Computed values

We ran LDA on orthorhombic Ta4PtAl11 (C222, orthorhombic) and found that its density is 8.245 g/cm³, its mean distance to the nearest neighbour is 2.660 Å, its lattice constant a is 5.351 Å, its lattice constant b is 8.519 Å, its lattice constant c is 10.74 Å and its mean distance from the Pt site to its 12 nearest neighbours is 2.787 Å. When CsCl-type LuHg (Pm-3m, cubic) is calculated with PBE, the density is 12.85 g/cm³, the mean distance to the nearest neighbour is 3.159 Å, the lattice constant a is 3.648 Å and the mean distance from the Hg site to its 8 nearest neighbours is 3.159 Å. Measurements on it find a = 3.607 Å (CsCl type, 298 K). When rhombohedral Na2ClBr (R-3m, rhombohedral) is calculated with PBEsol, the density is 2.803 g/cm³, the mean distance to the nearest neighbour is 2.856 Å, the lattice constant a is 4.072 Å, the lattice constant c is 19.97 Å and the mean distance from the Na site to its 6 nearest neighbours is 2.881 Å. We ran PBE on Mo4GaTe8 (F-43m) (-1% biaxial strain in the (001) plane) and found that its density is 7.496 g/cm³, its mean distance to the nearest neighbour is 2.639 Å, its shortest distance from Mo to its first shell of neighbours is 2.643 Å, its longest distance from Mo to its first shell of neighbours is 3.052 Å and its strain normal to the (001) plane is 0.711 %. We ran PBE on monoclinic SnGe2SiS5 (Cm, monoclinic) and found that its density is 3.718 g/cm³, its mean distance to the nearest neighbour is 2.356 Å, its lattice constant a is 11.82 Å, its lattice constant b is 5.388 Å, its lattice constant c is 8.608 Å and its β of the conventional cell is 132.5 °. When triclinic TaVMoO8 (P1, triclinic) (P1-ordered, unlike-pair fraction 80%) is calculated with r²SCAN, the density is 5.162 g/cm³, the mean distance to the nearest neighbour is 1.766 Å, the lattice constant a is 5.413 Å, the lattice constant b is 5.414 Å and the lattice constant c is 10.20 Å. When BePbAs2 (R3m) is calculated with PBEsol, the density is 6.571 g/cm³, the mean distance to the nearest neighbour is 2.396 Å, the lattice constant a is 4.002 Å, the lattice constant c is 20.00 Å and the mean distance from the Pb site to its 4 nearest neighbours is 2.688 Å. When WTa3S2Se6 (P3m1) is calculated with rVV10, the density is 8.014 g/cm³, the mean distance to the nearest neighbour is 2.575 Å, the lattice constant a is 3.426 Å, the lattice constant c is 25.79 Å and the mean distance from the Ta site to its 6 nearest neighbours is 2.601 Å. We ran r²SCAN on tetragonal SrPbTi2O6 (I4mm, tetragonal) and found that its density is 6.579 g/cm³, its mean distance to the nearest neighbour is 2.044 Å, its lattice constant a is 5.534 Å, its lattice constant c is 8.020 Å and its mean distance from the Pb site to its 12 nearest neighbours is 2.800 Å. When hexagonal AuGaS2 (P-6m2, hexagonal) is calculated with PBE+D3(BJ), the density is 6.113 g/cm³, the mean distance to the nearest neighbour is 2.356 Å, the lattice constant a is 3.823 Å, the lattice constant c is 14.20 Å and the mean distance from the Au site to its 4 nearest neighbours is 2.451 Å. When cubic Li3As (Fm-3m, cubic) is calculated with PBEsol, the density is 2.780 g/cm³, the mean distance to the nearest neighbour is 2.648 Å, the lattice constant a is 6.116 Å and the mean distance from the As site to its 8 nearest neighbours is 2.648 Å. Experimentally, it has a = 6.214 Å (powder X-ray diffraction). Experimentally, Li3As (hexagonal, P63/mmc) has a density of 2.42 g/cm³ (calculated from crystal structure). When cubic LiC (F-43m, cubic) is calculated with PBEsol, the density is 1.230 g/cm³, the mean distance to the nearest neighbour is 2.025 Å, the lattice constant a is 4.677 Å and the shortest distance from Li to another atom is 2.025 Å. Measurements on LiC (orthorhombic, Immm) find a density of 1.31 g/cm³ (X-ray). We ran r²SCAN on zinc-blende ZnSe (F-43m) and found that its density is 5.274 g/cm³, its mean distance to the nearest neighbour is 2.453 Å, its lattice constant a is 5.665 Å and its mean distance from the Zn site to its 4 nearest neighbours is 2.453 Å. In experiments on it, the density is 5.26 g/cm³ (300 K) and a = 5.667 Å (zinc blende, 300 K). We ran r²SCAN on orthorhombic Ta3NbC4 (Cmmm, orthorhombic) and found that its density is 12.70 g/cm³, its mean distance to the nearest neighbour is 2.228 Å, its lattice constant a is 6.325 Å, its lattice constant b is 8.931 Å, its lattice constant c is 3.165 Å and its mean distance from the Nb site to its 6 nearest neighbours is 2.248 Å. We ran PBEsol on Zr2Ta3 (R-3m) and found that its density is 12.60 g/cm³, its mean distance to the nearest neighbour is 2.866 Å, its lattice constant a is 4.755 Å, its lattice constant c is 14.65 Å and its mean distance from the Ta site to its 14 nearest neighbours is 3.107 Å. When tetragonal V3Nb2C5 (I4/mmm, tetragonal) is calculated with PBE, the density is 6.599 g/cm³, the mean distance to the nearest neighbour is 2.104 Å, the lattice constant a is 3.057 Å, the lattice constant c is 21.47 Å and the mean distance from the V site to its 6 nearest neighbours is 2.149 Å.